Within PBE+D3(BJ), a sheet of HfZrS4 (C2/m) (1 layer) (remark: doubtful) is found to have an electron effective mass of 0.47 m0. A (100)-oriented surface of NiSi (Pmmn, no. 59) (8.9 Å film) was studied in DFT-PBE (remark: doubtful: it includes the strain energy of another functional's geometry), where its specific surface energy equals 1.47 J/m². The (110) surface of TiTaSi4 (F222) (4.1 Å film) was studied in r2SCAN+rVV10, where its density of electronic states g(E) within roughly 0.2 eV on either side of the Fermi level equals 0.475 states/eV per atom. Within HSE06@PBE, a free-standing 2D crystal of WSSe (R3m, no. 160) (2 layers) is found to have a computed direct band gap of 1.782 eV. As measured, WSSe (alloy, P63/mmc) has an optical gap of 1.77 eV (1 layer, micro-photoluminescence peak). Within PBEsol+D3(BJ), a free-standing 2D crystal of ordered GaTe₀.₂₅Se₀.₇₅ (P2/m, no. 10) (1 layer) is found to have a computed direct band gap of 1.677 eV. Within DFT (LDA), a (112̄0)-oriented surface of ZrWC (P3m1, no. 156) (7.8 Å film) is found to have a computed bandgap of 0.00 eV. Within DFT-PBEsol, Co₄NiPt₃B₄ (Amm2, no. 38) (remark: doubtful: the average over energy may be far from the value at the Fermi level itself, and can even change the other way) is found to have a density of electronic states g(E) within roughly 0.4 eV on either side of the Fermi level of 0.790 states/eV per atom and a spin polarization near the Fermi level of -38.17 %. A (111)-oriented surface of L12 Pt₃Al (6.7 Å film) was studied in RPBE, where its E_vac − EF equals 5.00 eV. The (110) surface of Ru2PtNi (Pmmm) (6.5 Å film) was studied in DFT (r2SCAN), where its E_vac − EF equals 5.15 eV. Within DFT (r2SCAN), a neutral Al vacancy (next to 3 As and 1 P) in Al2PAs (R3m) (28-atom cell, from the pure elements) (remark: doubtful: it includes the strain energy of another functional's geometry) is found to have a ΔEf of 4.83 eV. A free-standing 2D crystal of ordered Sb₂S₀.₅Se₀.₅Te₂ (C2/m, no. 12) (1 layer) was studied in r2SCAN+D3(BJ), where its electron affinity equals 4.11 eV. Within DFT-PBE, Al substituting for Si (site 2 of 2) in Pd2Si (P31m) (1 in 9) is found to have a lattice parameter a of 6.523 angstrom, a unit-cell parameter c of 3.553 angstrom, an average distance from the impurity site to the 9 nearest atoms of 2.540 angstrom and a ΔV_atom/V_atom of 0.620 %. Within DFT-PBEsol, a (100)-oriented surface of CsFe₂SiAs (I4mm, no. 107) (7.3 Å film) is found to have a density of electronic states g(E) within roughly 0.2 eV on either side of the Fermi level of 0.844 states/eV per atom, a spin polarization near the Fermi level of -42.75 % and a maximum spin magnetic moment on a single atom of 2.228 Bohr magnetons. Within DFT (r2SCAN), GaInS₃ (R3̄, no. 148) is found to have a computed bandgap of 1.11 eV. In experiments on GaInS3 (P61), the band gap is 2.73 eV (imaging spectroscopic ellipsometry). Within CHGNet 0.3.0 (machine-learned potential), a (100)-oriented surface of tetragonal ZrO₂ (5.4 Å film) is found to have a specific surface energy of 1.28 J/m². Experiment gives ZrO2 (tetragonal, P42/nmc) a mean surface energy of 0.9 J/m² (powder, nanostructure, surface enthalpy, nanocrystalline, area from XRD crystallite size, oxide melt solution calorimetry). Within DFT (r2SCAN), substitutional nitrogen on the oxygen site (N_{O}) (site 3 of 3) in TiV₃O₈ (Cmmm, no. 65) (1 in 16) is found to have a lattice parameter a of 6.390 angstrom, a unit-cell edge length b of 6.640 angstrom, a unit-cell parameter c of 5.748 angstrom, an average distance from the impurity site to the 3 nearest atoms of 1.947 angstrom and a ΔV_atom/V_atom of 2.693 %. A neutral In-on-Al antisite in In3AlN4 (Pm) (32-atom cell, from the pure elements) was studied in DFT (r2SCAN), where its ΔEf equals 2.70 eV. Within PW91, the (11-20) surface of Li2TaSbO6 (R-3) (5.2 Å film) is found to have an ionization potential (IP) of 6.60 eV. Ge3Hf3N8 (C2) was studied in PET-MAD-S 1.6+D3(BJ) (machine-learned potential), where its bulk elastic modulus equals 154 GPa. Within DFT-PBE, a (100)-oriented surface of YScAlN₃ (C2/m, no. 12) (9.6 Å film) is found to have a specific surface energy of 2.00 J/m². Substitutional lead on the antimony site (Pb_{Sb}) in Sb₂S₃ (R3̄m, no. 166) (under -0.5% of biaxial strain in the (0001) plane, 7.14% Pb) was studied in DFT (LDA), where its computed highest occupied to lowest unoccupied eigenvalue gap equals 0.000 eV. Within PET-MAD-S 1.6 (machine-learned potential), TiW₄ (Fmmm, no. 69) is found to have an isotropic shear modulus μ (Hill approximation) of 93.78 GPa and a Young's modulus (Voigt–Reuss–Hill average) of 243.7 GPa. Within DFT-PBEsol, Ni₃In₂Bi₂ (C2/m, no. 12) is found to have a density of electronic states g(E) within roughly 0.2 eV on either side of the Fermi level of 0.532 states/eV per atom. A (111)-oriented surface of L12 AlFe₃ (Pm3̄m, no. 221) (4.2 Å film) was studied in DFT (LDA), where its magnetization M equals 1.83 Bohr magnetons per atom. The (11-20) surface of wurtzite ZnTe (P63mc) (6.4 Å film) was studied in DFT (LDA), where its electron affinity equals 3.80 eV. In the lab, ZnTe (cubic, F-43m) shows an electron affinity of 3.5 eV. Within HSE06@PBE, Sr₃ZrSn₂O₉ (Cmmm, no. 65) is found to have a computed bandgap of 4.41 eV. Within DFT-PBEsol, Ni3Te4 (C2/m) (remark: doubtful) is found to have a formation energy per atom of -0.25 eV per atom. Within DFT (r2SCAN), a neutral rubidium vacancy defect (Vac_{Rb}) in vacancy-ordered double perovskite Rb₂WCl₆ (36-atom cell) is found to have an average outward breathing displacement of the defect's nearest neighbours of 0.018 angstrom and a maximum displacement of a host atom from its unrelaxed position of 0.035 angstrom. Within DFT-PBEsol, a (112̄0)-oriented surface of ordered Ga₀.₄Al₀.₆Sb (Cm, no. 8) (8.7 Å film) is found to have an ionization potential (IP) of 4.76 eV. A neutral gold vacancy defect (Vac_{Au}) (8-fold site) in SrAu₅ (P6/mmm, no. 191) (54-atom cell, Au-rich) was studied in DFT-PBE, where its ΔEf equals 0.71 eV. Within DFT-PBE, Ge₂SiN₄ (P2₁/m, no. 11) (remark: doubtful) is found to have a formation energy per atom of -0.38 eV per atom. In₄AlGaAs₆ (Cm, no. 8) was studied in DFT-PBEsol, where its ρ equals 5.306 g/cc, its mean nearest-neighbour (NN) spacing equals 2.517 angstrom, its lattice parameter a equals 7.282 angstrom, its unit-cell edge length b equals 12.60 angstrom, its unit-cell parameter c equals 7.282 angstrom and its interaxial angle β in the conventional cell equals 109.6 deg.